Calculations on ordered VTa0.5Nb0.5O4 (No. 21) with HSE06 yield a net spin moment of 0.33 μB per atom.
Calculations on the (10-10) surface plane of manganese niobium arsenide MnNbAs2 (No. 164) (6.2 Å thick film) with GGA-PBEsol yield an electronic DOS in a window of about ±0.2 eV centered on the Fermi energy of 0.558 states/eV per atom, a spin polarisation in the vicinity of the Fermi level of -21.71 % and a largest single-site spin moment (m_max) of 3.544 μB.
With GGA-PBEsol, we obtain for the (100) surface of ZrTiO4 (C2/m) (18.2 Å film) a calculated Eg of 3.30 eV. In experiments on bulk ZrTiO4 (alloy, Pbcn), the band gap is 3.65 eV (diffuse reflectance at room temperature).
Calculations on a sheet of rhombohedral Sb2Se3 (R-3m) (2 layers) with HSE06+D3(BJ) (remark: doubtful: the step to a band edge, which was taken from another method's bands, may not hold here) yield an ionisation energy of 5.34 eV. Experiment gives Sb2Se3 (orthorhombic, Pbnm setting, Pnma) an ionisation energy of 5.13 eV ((100) face, XPS valence band edge and secondary electron cut-off).
Calculations on the tantalum niobium carbide TaNbC (No. 156) with MACE-MPA-0 (machine-learned potential) yield an average volume per atom of 13.9 Å3/atom.
With r²SCAN+D4, we obtain for the (100) surface plane of zircon-type thorium(IV) silicate (10.7 Å thick film) an E_vac − E_CBM of 2.20 eV.
Calculations on a Hg_Cu center in ordered CuAl0.5Ga0.5O2 (No. 164) (substitution level 1/8) with GGA-PBE yield a total magnetic moment per cell of 0.938 μB and a largest single-site spin moment (m_max) of 0.137 μB.
Calculations on a sheet of Sn2Si2S4Te3Se with GGA-PBE yield an electronic DOS in a window of about ±0.4 eV centered on the Fermi energy of 0.267 states/eV per atom and an alloy formation energy referenced to the corresponding SnSiS2Se2 and SnSiS2Te2 sheets of -0.596 meV/atom.
With LDA, we obtain for a H_i⁰ center in gallium monophosphide (GaP) (No. 166) (periodic cell with 28 atoms) a displacement d_max of the most displaced host atom of 0.429 Å.
Calculations on Sr2F3Cl (No. 160) with PBE+D3(BJ) (remark: doubtful: it includes the strain energy of another functional's geometry) yield an E_f of -3.62 eV atom⁻¹.
Calculations on the (001) surface of CrSi (P213) (6.9 Å film) with GGA-PBE (remark: doubtful) yield a WF of 4.31 eV. Experimentally, CrSi (P213) has a work function of 3.47 eV (298 K).
With PBE+D3(BJ), we obtain for a two-dimensional crystal of NbNBr (No. 156) (1L) (remark: doubtful) a WF of 4.80 eV.
Calculations on a S_i⁰ center in ordered GaTe0.25Se0.5S0.25 (No. 156) (periodic cell with 32 atoms) with HSE06@PBE yield a calculated largest eigenvalue gap in the neighborhood of the Fermi level of 1.066 eV and a calculated energy gap between occupied and unoccupied states of 1.066 eV.
Calculations on a sheet of SnCuO2 (P4mm) (4 layers) with PBE+D3(BJ) (remark: doubtful) yield an electronic DOS in a window of about ±0.2 eV centered on the Fermi energy of 0.408 states/eV per atom.
Calculations on the potassium nickel oxide K2NiO2 (No. 139) (with -1% equibiaxial strain applied parallel to (001)) with r²SCAN+rVV10 yield a largest single-site spin moment (m_max) of 1.292 μB.
With optB88-vdW, we obtain for the hafnium tin sulfide Hf2SnS6 (No. 12) an average volume per atom of 22.9 Å3/atom.
Calculations on the (11-20) surface of NiFe (P-6m2) (8.6 Å film) with GGA-PBE yield an electronic DOS in a window of about ±0.2 eV centered on the Fermi energy of 0.870 states/eV per atom and a largest single-site spin moment (m_max) of 3.062 μB.
Calculations on the (111) surface plane of L12 Fe3Ni (8.1 Å thick film) with GGA-PBEsol yield a net spin moment of 1.96 μB per atom.
Calculations on an Al_In⁰ center (site 1 of 3) in ordered In0.6Al0.4P0.6As0.4 (No. 8) (periodic cell with 30 atoms) with PBEsol+D3(BJ) yield a calculated largest eigenvalue gap in the neighborhood of the Fermi level of 0.688 eV and a calculated energy gap between occupied and unoccupied states of 0.688 eV.
Calculations on an Al_Si center (14-fold site) in ordered Zr0.5Ti0.5GeSi (No. 5) (substitution level 1/12) with GGA-PBEsol yield a substitutional energy of 0.41 eV.
Calculations on a N_O center (3-fold site) in lanthanum scandium ruthenium oxide LaSc2RuO6 (No. 146) (substitution level 1/24) with GGA-PBEsol yield a substitutional energy of 3.25 eV.
Calculations on the (10-10) surface of InGaS3 (R32) (7.4 Å film) with HSE06@PBE yield an E_vac − E_CBM of 4.78 eV.
Calculations on the (100) surface plane of intermetallic Cr2Tl (No. 139) (7.6 Å thick film) with GGA-PBEsol (remark: doubtful) yield an E_surf of 1.53 J/m^2.
With GGA-PBEsol, we obtain for ordered SrHf0.5Zr0.5O3 (No. 123) a ρ of 6.447 g/cm^3, an average nearest-neighbor distance ⟨dNN⟩ of 2.223 Å, a lattice constant a of 5.819 Å, a unit-cell parameter c of 4.114 Å and an average distance d_avg from Sr to the 12 nearest atoms of 2.910 Å.
Calculations on the platinum palladium nickel silicide PtPd2Ni3Si3 (No. 38) with MACE-MPA-0 (machine-learned potential) yield a bulk modulus B0 of 181 GPa.
Calculations on the (001) surface of NaBiO2 (C2/c) (7.2 Å film) with GGA-PBE yield a calculated Eg of 1.35 eV.
With PET-OMat-S (machine-learned potential), we obtain for mercury(II) telluride (HgTe) (No. 216) an average volume per atom of 37.1 Å3/atom. Experimentally, it has a volume of 33.85 Å³/atom (diffraction).
With GGA-PBE, we obtain for a sheet of Pt3SSe5 (P31m) (1 layer) (remark: doubtful) an E_vac − E_CBM of 4.40 eV.
Calculations on Co5AgPd (P21/m) with MACE-MPA-0 (machine-learned potential) yield a modulus of rigidity (Hill average) of 75.38 GPa, a Hill Young's modulus EH of 196.3 GPa, a largest normal-mode wavenumber at the simulation cell's Brillouin-zone center of 275.7 cm-1, a Co5Pd2–Co5Ag2 mixing energy (R-3m endmembers as reference) of 6.123 meV/atom, a VRH Poisson's ratio of 0.302 and a polycrystalline longitudinal sound velocity of 5.301 km s⁻¹.
Calculations on the (110) surface plane of vanadium nickel silicide VNiSi (No. 216) (7.7 Å thick film) with GGA-PBE yield an ionisation energy of 4.83 eV.
With LDA, we obtain for BeGeAs2 (No. 160) an average volume per atom of 19.2 Å3/atom.
With PET-OMat-S (machine-learned potential), we obtain for L12 ZnPt3 an average volume per atom of 15.1 Å3/atom. When it is measured, the volume is 14.75 Å³/atom (diffraction).